Simulation summary

Formula	Space group	Case	measured	Method	Remark	Result
Ba2HgO2Br2	C2/m	(010) surface plane, film thickness 6.4 Å	-	r2SCAN+D4	doubtful: it includes the strain energy of another functional's geometry	surface energy 0.57 J/m²
scandium vanadate	C2/c	Bi_V defect, 1 of 4 replaced	undoped ScVO4 (I41/amd): optical gap 3.49 eV (77 K, lowest band of the luminescence excitation spectrum)	PBEsol	-	calculated widest gap near the Fermi level 1.729 eV; calculated gap between filled and empty levels 1.729 eV
Pt7AlGe2	I4/mmm	(100) surface plane, film thickness 6.0 Å	-	HSE06	doubtful: it includes the strain energy of another functional's geometry	surface energy 1.63 J/m²
WPd2Ag	P4/mmm	(110) surface plane, film thickness 7.9 Å	-	HSE12s	doubtful: it includes the strain energy of another functional's geometry	surface energy 1.69 J/m²
Rb2HgGeSe4	I-4	(100) surface plane, film thickness 3.9 Å	-	r²SCAN	-	ionization potential 5.46 eV
orthorhombic magnesium silicon nitride	Pna2_1	Se_N defect (site 2 of 2), Se doping level: 3.12%	undoped MgSiN2 (Pna21): band gap 5.6 eV (X-ray emission and absorption)	HISS	-	calculated widest gap near the Fermi level 3.095 eV; calculated gap between filled and empty levels 2.542 eV; net spin moment of the cell 1 μB; largest spin moment on one atom 0.093 μB
Pt4In7Fe	Immm	dopants close together	-	PBEsol+DMFT	-	largest lasting moment of a d shell in the paramagnet 2.781 μB; largest instantaneous moment of a d shell 2.916 μB
ordered Hf0.375Zr0.625N	R-3m	Ti_Zr defect (site 3 of 3), 1 of 10 replaced	-	r²SCAN	-	density of states within about 0.4 eV of the Fermi level 0.316 states/eV per atom
CdI2-type hafnium disulphide	-	Ir_Hf defect, 1 of 9 replaced	-	rVV10	-	substitution energy 4.77 eV
RbGeF2Cl	P2_1/m	-	-	SG4	doubtful	hole mass (harmonic mean over directions) 1.276 m_e
theta-Al2O3	C2/m	H substituting for O (site 1 of 3), 8.33% H	-	r²SCAN	-	net spin moment of the cell 1 μB; largest spin moment on one atom 0.096 μB
YScCu2Ga2	P-3m1	(11-20) surface plane, film thickness 6.4 Å	-	r2SCAN+D3(BJ)-ATM	-	work function 4.17 eV